DFT results

When In5PAs3Sb (space group Cm) is calculated with PET-MAD-S 1.6 (machine-learned potential), the lowest optical-branch frequency at the BZ center (negative for an imaginary mode) is 43.85 cm⁻¹.

When a sheet of NbWS4 (+4% biaxial strain in its plane) is calculated with DFT (LDA), the density of states within about 0.2 eV of the Fermi energy is 0.394 states/eV per atom, the total energy per atom referenced to zero strain is 46.83 meV atom⁻¹ and the mean normal membrane stress (tension positive) is 5.821 N/m.

We ran MACE-MPA-0 (machine-learned potential) on MnZnTe2 (space group P-3m1) (remark: without LO-TO splitting) and found that its highest-frequency Γ mode without LO–TO splitting is 143 cm⁻¹.

When PbGeSeTe (space group R3m) is calculated with MACE-MPA-0 (machine-learned potential), the lowest optical-branch frequency at the BZ center (negative for an imaginary mode) is 54.51 cm⁻¹.

We ran DFT-r2SCAN on SrAl2Si2 (space group P-3m1) (at 6 GPa) and found that its lattice constant a is 4.090 Å, its c lattice constant is 7.201 Å, its crystal density is 3.148 g cm⁻³, its average nearest-neighbor distance is 2.593 Å, its d_min(Si–first shell) is 2.473 Å and its distance from Si to its farthest first-shell neighbor is 2.529 Å. Measurements on SrAl2Si2 (trigonal CaAl2Si2-type, P-3m1) at ambient pressure find a = 4.19, c = 7.429 Å (powder XRD).

We ran Stillinger-Weber (force field) on ordered CdS0.5Se0.5 (space group R3m) (biaxially strained by +1% in the (0001) plane) and found that its atomic volume is 27 Å^3/atom.

We ran DFT-PBEsol on SmRhIn5 (space group P4/mmm) and found that its net magnetic moment μ is 0.8 μB per atom.

We ran PET-OMat-S (machine-learned potential) on NaGdO2 (space group I41/amd) (+2% biaxial strain in the (001) plane) and found that its atomic volume is 15 Å^3/atom. In the lab, unstrained NaGdO2 (I41/amd) shows a volume of 14.28 Å³/atom (diffraction).